Formula, Symmetry, System, Method, Remark, Result, experimental value
Mg2CdTeO6, "R3, #146", -, SevenNet-l3i5+D3(BJ) (machine-learned potential), without LO-TO splitting, highest-frequency Γ mode without LO–TO splitting 684 cm⁻¹, -
Ba2TiMnSe6, "P-3m1, #164", -, SevenNet-l3i5 (machine-learned potential), not the ground state; without LO-TO splitting, highest-frequency Γ mode without LO–TO splitting 262 cm⁻¹, -
ordered Ge0.25Si0.75, "I-42d, #122", "uniaxial strain ∥ [100]: +3%, transverse dimensions constant", r2SCAN, -, strain energy 9.021 meV per atom; stress along the uniaxial loading direction (positive for tension) 4.596 GPa, -
Zr2Pt2GaSb, "I-42d, #122", -, r2SCAN, doubtful, electron effective mass 0.96 mₑ, -
PtAg3, "C2/m, #12", -, r2SCAN, -, "⟨d_NN⟩ (Ag site, 12-fold coordination) 2.867 Å", -
Pt2IBr3, P1, -, LAK, -, calculated direct band gap 1.696 eV, -
RbPN2, "Fd-3m, #227", -, MACE-MPA-0 (machine-learned potential), -, min. optical phonon freq. at Γ (imag. as negative) -104.1 cm⁻¹, -
In2S2BrI, "Cm, #8", -, rVV10, -, ΔE_f -0.78 eV per atom, -
1T-TiS2, -, [11-20] axis strained uniaxially by +2%, AM05, -, electronic DOS in a window of about ±0.2 eV centered on the Fermi energy 0.156 states/eV per atom; ⟨v_F⟩ 2.551 10⁵ m/s, -
L12 NbZn3, "Pm-3m, #221", -, PET-OMAD-S (machine-learned potential), -, cell volume per atom 14.6 A^3/atom, volume 15.22 Å³/atom (diffraction)
Sc2SSeH2, "P-3m1, #164", -, PBEsol, -, C13 43.22 GPa; C33 225.7 GPa; C44 88.40 GPa; Poisson's ratio from the Hill-averaged bulk and shear moduli 0.179; v_L (polycrystal) 7.109 km s⁻¹; shear sound speed (polycrystalline) 4.446 km s⁻¹, -
TaVCN, "P63mc, #186", -, r2SCAN, -, cell volume per atom 10.1 A^3/atom, -
TaMoIr2, "Pmmm, #47", -, HSE06, doubtful: it includes the strain energy of another functional's geometry, ΔE_f -0.53 eV per atom, -
Rb2SnF2Cl4, "C2/m, #12", -, PBEsol, -, electron effective mass 0.70 mₑ, -
RuAl2, Fddd, +0.5% biaxial strain in the (100) plane, r2SCAN, -, a 4.695 Å; lattice constant b 8.019 Å; c 8.827 Å; density 6.197 g/cc; nearest-neighbor distance averaged over all atoms 2.579 Å; minimum distance from Al to its nearest neighbors 2.579 Å, RuAl2 (Fddd): a = 4.715 Å (on the paper's own axes); unstrained RuAl2 (Fddd): density 6.206 g/cm³ (X-ray)
NaAgF4, I4/mcm, -, r2SCAN+D3(BJ), -, cell volume per atom 12.9 A^3/atom, volume 13.50 Å³/atom (diffraction)